Simulation summary

With rev-vdW-DF2, we obtain for B19 TiPd in Pmma an energy of formation of -0.6 eV per atom.
Calculations on mixed-valence perovskite CsAuCl₃ with revTPSS yield an energy of formation of -1.0 eV per atom.
In the lab, Ni3Al (Pm-3m) shows a formation enthalpy of -153 kJ/mol (298 K, Knudsen effusion mass spectrometry). Calculations on gamma′-Ni₃Al with PBE0 yield an energy of formation of -0.5 eV per atom.
Experiment gives SmAlO3 (Pnma) a formation enthalpy of -1790 kJ/mol (perovskite, 298 K). Calculations on SmAlO3 in Pnma with SCAN yield an energy of formation of -3.6 eV per atom.
Experimentally, Li2CO3 (C2/c) has a formation enthalpy of -1219 kJ/mol, or -2.1049 eV/atom (298 K). Calculations on monoclinic Li₂CO₃ with r²SCAN yield an energy of formation of -2.0 eV per atom.
Measurements on In(OH)3 (Im-3) find a formation enthalpy of -895 kJ/mol (298 K). Calculations on rhombohedral In(OH)₃ in R3̄ with PBE0 yield an energy of formation of -1.3 eV per atom.
With r²SCAN+D3, we obtain for tetragonal Ru₂Ge₃ an energy of formation of -0.3 eV per atom.
In experiments on TaN (phase not stated), the formation enthalpy is -58.2 kcal/mol (298 K). With r²SCAN+D3, we obtain for rock-salt TaN an energy of formation of -1.0 eV per atom.
Calculations on monoclinic Pb₃BiV₃O₁₂ in Cc with B3LYP yield an energy of formation of -2.1 eV per atom.
Calculations on Cs2ZnGe3Se8 in P212121 with r²SCAN-L yield an energy of formation of -0.7 eV per atom.
In experiments on ZrPd (Cm), the formation enthalpy is -122.6 kJ/mol (high-temperature mixing calorimetry at 1400 K). With GGA-PBEsol, we obtain for CrB-type ZrPd an energy of formation of -0.7 eV per atom.
Calculations on cubic HoIr₂ in Fd3̄m with BEEF-vdW, with its ensemble's spread yield an energy of formation of -0.8 eV per atom.
Measurements on SmPO4 (P21/c) find a formation enthalpy of -1966 kJ/mol (monazite, powder, 298.15 K, high temperature drop solution calorimetry). With HSEsol, we obtain for SmPO4 in P21/c an energy of formation of -3.2 eV per atom.
As measured, CuP2 (P21/c) has a formation enthalpy of -29 kcal/mol (298 K). Calculations on monoclinic CuP₂ in P2₁/c with GGA-PBE yield an energy of formation of -0.1 eV per atom.
Calculations on Hf₂SnC MAX phase with r²SCAN+D4 yield an energy of formation of -0.9 eV per atom.
Experiment gives CoSe2 (Pa-3) a formation enthalpy of -105.5 kJ/mol (298.15 K, selected mean of calorimetric and electrochemical cell values). With GGA-PBEsol, we obtain for cubic CoSe₂ an energy of formation of -0.4 eV per atom.
Calculations on orthorhombic NaBaP₃O₉ in P2₁2₁2₁ with rev-vdW-DF2 yield an energy of formation of -2.5 eV per atom.
In experiments on As2O5 (P212121), the formation enthalpy is -924.9 kJ/mol. Calculations on orthorhombic As₂O₅ in P2₁2₁2₁ with GGA-PBEsol yield an energy of formation of -1.2 eV per atom.
In experiments on HgSO4 (Pmn21), the formation enthalpy is -707.5 kJ/mol (298 K). Calculations on HgSO4 in Pmn21 with rVV10 yield an energy of formation of -1.1 eV per atom.
Calculations on cubic Ce₃Pd₃Bi₄ in I4̄3d with LDA yield an energy of formation of -0.8 eV per atom.
Measurements on FeCr2O4 (Fd-3m) find a formation enthalpy of -1444.7 kJ/mol (chromite, 298 K). With revPBE+D3, we obtain for cubic FeCr₂O₄ in Fd3̄m (remark: D3 may have made this false) an energy of formation of -1.7 eV per atom.
Calculations on tetragonal TlGaTe₂ in I4/mcm with B3LYP yield an energy of formation of -0.5 eV per atom.
With r²SCAN0, we obtain for natisite-type Li₂TiGeO₅ an energy of formation of -2.6 eV per atom.
Experimentally, YAg (Pm-3m) has a formation enthalpy of -53.6 kJ/mol. Calculations on YAg in Pm-3m with MS2 yield an energy of formation of -0.3 eV per atom.